According to HSE06+D3, C22H18N4O6S2 (P21/c) (+1% uniaxial deformation along [100]) has an average volume per atom of 10 Å³/atom. When unstrained C22H18N4O6S2 (P21/c) is measured, the volume is 9.99 Å³/atom (123 K, diffraction).
According to r²SCAN+D3(BJ), Ga3Se2S (P3m1) ((0001) plane strained biaxially by -1.5%) has an average volume per atom of 23 Å³/atom.
At the PBEsol level, Ge2CdS2Te (P-3m1) shows an average volume per atom of 21 Å³/atom.
According to HSE12, CuNi6Pt (P4/mmm) (remark: doubtful) has an average volume per atom of 12 Å³/atom.
According to HSE06, tetragonal CuSrO2 (at 2 GPa) has an average volume per atom of 13 Å³/atom.
At the EAM (force field) level, Al3Ta2 (Cmcm) (at 10 GPa) (remark: doubtful: it relaxed to a cell whose proportions differ from the given one's by over 8%) shows an average volume per atom of 17 Å³/atom.
At the MACE-MPA-0 (machine-learned potential) level, CuNiLa2Ge2 (P-6m2) ((0001) plane strained biaxially by +2%) shows an average volume per atom of 22 Å³/atom.
According to PET-MAD-S 1.6 (machine-learned potential), Bi2O2Se (I4/mmm) (-0.75% uniaxial deformation along [100]) has an average volume per atom of 19 Å³/atom. In experiments on unstrained Bi2O2Se (I4/mmm), the volume is 18.49 Å³/atom (diffraction).
According to r²SCAN+rVV10+SOC, ZnHg2MgTe4 (P-4m2) has an average volume per atom of 32 Å³/atom.
According to PBEsol, Co4V3Ge2Si2 (Immm) has an average volume per atom of 12 Å³/atom.
At the r²SCAN level, Y2CoNi4Si3 (P-4m2) (+1% uniaxial strain along [100]) shows an average volume per atom of 15 Å³/atom.
According to PET-OMat-S (machine-learned potential), Cs2GeClBr5 (I4mm) has an average volume per atom of 37 Å³/atom.